Simulation summary

Crystal; Space group; Case; Method; Remark; Result; experiment
Zn2HgSeTe2; No. 44; +1% strain along [010], no Poisson relaxation; hybrid DFT (HSE06); -; softest optical mode frequency at q = 0 (negative if unstable) 30.94 cm-1; -
NbRu5Al4; P4/mmm; -; PET-OMat-S (machine-learned potential); -; "G_Hill 99.88 GPa; polycrystalline Young's modulus (Hill) 256.9 GPa; elastic stiffness constant C11 318.2 GPa; elastic stiffness constant C12 142.8 GPa; elastic stiffness constant C13 137.3 GPa; elastic stiffness constant C33 328.8 GPa"; -
GaCd2AgTe4; No. 121; (001) biaxial strain, ε = +0.5%; PET-OMAD-S (machine-learned potential); without LO-TO splitting; ω_max(Γ) 195 cm-1; -
ZnAgPt2; No. 123; -; hybrid DFT (HSE06); doubtful; average Fermi velocity 11.65 10⁵ m/s; -
Ba2LaRuO6; P-1; at 8 GPa; PET-OMat-S (machine-learned potential); "not the ground state; doubtful: the cells may differ in a second way, such as a distortion that only some of them made, so their differences needn't come from the stated change"; softest optical mode frequency at q = 0 (negative if unstable) 57.88 cm-1; -
CrNiF6; No. 148; -; DFT (PBEsol); not the ground state; E_form -2.15 eV per atom; -
ZrTiNi; P4/nmm; -; BLYP; -; volume 17.3 Å³ per atom; -
InRb2SbTe4; No. 10; -; DFT (PBEsol); -; elastic-constant Debye temperature T_D 163.6 K; -
Ca2C3; No. 12; -; DFT-LDA; doubtful: it includes the strain energy of another functional's geometry; E_form -0.17 eV per atom; -
BaBiO2Cl; I4mm; -; B3PW91; -; theoretical direct band gap 3.951 eV; BaBiO2Cl (Cmcm): band gap = 3.71 eV (powder, UV-vis diffuse reflectance)
CdGeTeO6; No. 149; -; hybrid DFT (HSE06); -; "theoretical direct band gap 4.252 eV; orientationally averaged effective hole mass (harmonic average) 1.083 m_e"; -
Cu3Sc3SiSe8; P-4; -; hybrid DFT (HSE06); -; theoretical E_gap 2.28 eV; -
RhZr4Ge; No. 97; -; DFT (PBEsol); doubtful; ħω_p,ab 1.772 eV; -
B3P2Sb; Imm2; -; DD-r2SCANH; -; theoretical direct band gap 1.441 eV; -
Zn2HgPbS4; No. 160; -; MACE-MPA-0 (machine-learned potential); without LO-TO splitting; ω_max(Γ) 307 cm-1; -
NaLaBaS3; No. 63; -; PBE0; -; volume 27.4 Å³ per atom; -